[HSE03] tetradymite-type Sb2SeTe2 (R-3m, No. 166), free-standing 2D crystal, thickness 1 layer: electron affinity = 4.2 eV
[SevenNet-0+D3(BJ) (machine-learned potential)] Y2In2AlN5 (C2/m, No. 12): volume = 12 Å³/atom
[GGA-PBEsol] ScNbC2(11-20) slab (R-3m, No. 166), film 6.3 angstroms in thickness (remark: doubtful): density of states within about 0.2 eV of the Fermi level = 0.191 states/eV per atom
[r²SCAN] Nb2Cr2CN (P2_1/m, No. 11), neutral H_i center, 24-atom host supercell: largest shift of a host atom = 0.083 Å
[GGA-PBEsol] MoSi7C8 (R3m, No. 160), Ga_Si center (site 5 of 7), doped with 3.57% gallium (remark: doubtful: the average over energy may be far from the value at the Fermi level itself, and can even change the other way): density of states within about 0.4 eV of the Fermi level = 0.107 states/eV per atom
[DFT-LDA] CsICl2(11-20) slab (R-3m, No. 166), film 12.0 angstroms in thickness: surface energy = 0.1 J/m2
[GGA-PBE] Fe2CoNi (P4/mmm), (110) surface, 8.2 Å film: surface energy = 1.9 J/m2
[SCAN] ZrSnSSe3 (Cm, No. 8), Ta_Zr center (site 2 of 2), 1/6 substitution (remark: doubtful: it includes the strain energy of another functional's geometry): substitution energy = 2.4 eV
[GGA-PBEsol] GeSiO4(001) slab (P2_1/c, No. 14), film 7.0 angstroms in thickness: surface energy = 1.8 J/m2
[vdW-DF2] CoNiSi2 (P21), (001) surface, 4.4 Å film: work function = 4.7 eV
[GGA-PBE] SnGeSc2Sb2S8 (C222, No. 21) (remark: doubtful: it includes the strain energy of another functional's geometry): energy of formation = -0.7 eV/atom
[DFT-LDA] Ga4Al2As5Sb (P3m1), neutral As interstitial, 36-atom cell (remark: doubtful): net spin moment of the cell = 0.147 μB, largest spin moment on one atom = 0.078 μB
[r²SCAN] In3PAsSb(100) slab (Imm2, No. 44), film 4.4 angstroms in thickness: calculated smallest direct gap = 1.265 eV
[r²SCAN+rVV10] SnGe4SeTe4 (Cm, No. 8), neutral Va_Ge center (site 4 of 4), 30-atom host supercell: mean outward shift of the defect site's first shell of neighbours = 0.051 Å, largest shift of a host atom = 0.185 Å
[PET-MAD-S 1.6 (machine-learned potential)] In2NAs(11-20) slab (R3m, No. 160), film 7.7 angstroms in thickness: surface energy = 0.4 J/m2
[GGA-PBEsol] RuNiAl4 (R-3m, No. 166), Pd_Ru center, 1/4 substitution: density of states within about 0.4 eV of the Fermi level = 0.470 states/eV per atom
[revPBE+D3(BJ)] gamma-GaSe (R3m), Bi substituting for Se (site 2 of 2), 1 in 14 (remark: doubtful: it includes the strain energy of another functional's geometry): substitution energy = 2.1 eV
[GGA-PBEsol] Si5Ge2Sn3 (Cm, No. 8): energy of formation = 0.1 eV/atom
[MACE-MPA-0 (machine-learned potential)] Ba2SnTiO6 (P4/mmm, No. 123): volume = 14 Å³/atom
[GGA-PBE] InAl2P3 (P3m1, No. 156), neutral Va_P center (next to 3 Al and 1 In), 24-atom host supercell: mean outward shift of the defect site's first shell of neighbours = -0.122 Å, largest shift of a host atom = 0.770 Å
[rev-vdW-DF2] SnGeSe2 (P2_1/m, No. 11), free-standing 2D crystal, 2-layer slab: electron affinity = 4.2 eV
[GGA-PBEsol] SrGaAl, (11-20)-oriented film, approximately 11 Å thick: work function = 3.7 eV
[GGA-PBEsol] ZrSiO4 (P2, No. 3): energy of formation = -3.0 eV/atom; vs measured: ZrSiO4 (I41/amd): formation enthalpy -2024 kJ/mol, or -3.496 eV/atom (298 K, NIST-JANAF thermochemical tables)
[PBEsol+D3(BJ)] Al2GaP2As(11-20) slab (P3m1, No. 156), film 7.8 angstroms in thickness (remark: doubtful: it includes the strain energy of another functional's geometry): surface energy = 1.2 J/m2